Crystal; Symmetry; System; Method; Remark; Result; observed
CsP7; Pbcm, orthorhombic; T/K = 300; r2SCAN+rVV10; -; "median group velocity v_g of the heat carriers in the most thermally resistive direction 1.3 km/s; median lifetime of phonons carrying heat along the worst-conducting direction 7.2 ps"; -
Ta2Co2AlSb; I-42d, tetragonal; -; DFT (r2SCAN); -; "√⟨u²⟩ per Cartesian component for Ta at 0 K 0.027 Å; √⟨u²⟩ per Cartesian component for Co at 0 K 0.035 Å; √⟨u²⟩ per Cartesian component for Al at 0 K 0.046 Å; √⟨u²⟩ per Cartesian component for Sb at 0 K 0.030 Å"; -
Cu2BeSiS4; I-42m, tetragonal; -; DFT (r2SCAN); signs depend on the cell's orientation; "Pockels coefficient r63 0.55 pm/V; Pockels coefficient r41 0.19 pm/V"; -
Na2PtC2; P-3m1, trigonal; -; DFT (r2SCAN); without LO-TO splitting; highest optical phonon frequency at Γ 1854 cm-1; highest zone-centre phonon = 1845 cm⁻¹ (powder, Raman)